Simulation summary

Task: estimate the GGA-PBEsol result for ordered LaAs<sub>0.25</sub>P<sub>0.75</sub> (space group Pm-3m, #221).
Answer: formation energy -1.55 eV per atom

Q: What does PET-OMat-S (machine-learned potential) give for AgCuSn (space group F-43m, #216) (remark: without LO-TO splitting)?
A: The highest zone-center phonon frequency is 172 cm⁻¹.

Task: estimate the Stillinger-Weber (force field) result for zinc-blende ZnS (space group F-43m) (+0.5% uniaxial strain along [111]).
Answer: energy relative to the unstrained cell 0.098 meV/atom and uniaxial stress, positive in tension 0.260 GPa

Q: What does PET-OMat-S (machine-learned potential) give for IrRhAg<sub>2</sub> (space group P3m1, #156)?
A: The shear modulus (Hill average) is 59.59 GPa, the Young's modulus (Hill average) is 158.8 GPa, the elastic constant C11 is 292.2 GPa, the elastic constant C12 is 127.5 GPa, the elastic constant C13 is 90.76 GPa and the elastic constant C33 is 237.6 GPa.

Q: What does GGA-PBEsol give for cubic BAs (space group F-43m, #216) (at 3 GPa)?
A: The Poisson's ratio (Hill average) is 0.166, the longitudinal speed of sound in a polycrystal is 7.863 km/s, the transverse speed of sound in a polycrystal is 4.978 km/s and the elastic Debye temperature is 686.7 K.
As measured, BAs (F-43m) at ambient pressure has a Debye temperature of 668 K (single crystal, calorimetric, low-temperature heat capacity). As measured, BAs (cubic, F-43m) at ambient pressure has a Poisson's ratio of 0.22.

Q: What does GGA-PBEsol give for Na<sub>4</sub>Br<sub>3</sub>F (space group Pm-3m, #221)?
A: The mean electron effective mass is 0.36 electron masses.

Q: What does PBE+D4 give for face-centered cubic Al (at 20 GPa)?
A: The density of states within about 0.2 eV of the Fermi level is 0.322 states/eV per atom, the mean Fermi velocity is 15.03 10⁵ m/s, the Drude plasma energy (mean over directions) is 12.46 eV and the resistivity times mean free path, ρλ (mean over directions) is 5.245 10⁻¹⁶ Ω m².
Experimentally, Al (Fm-3m) at ambient pressure has a plasma energy of 15 eV and a product of resistivity and mean free path of 7.6 10⁻¹⁶ Ω m² (single crystal, by Fuchs' model, residual resistivity against thickness).

Q: What does PBE0 give for epsilon-FeSi (space group P213) (remark: doubtful)?
A: The theoretical band gap is 1.85 eV.
When it is measured, the band gap is 0.05 eV (B20, at low temperature, approximate).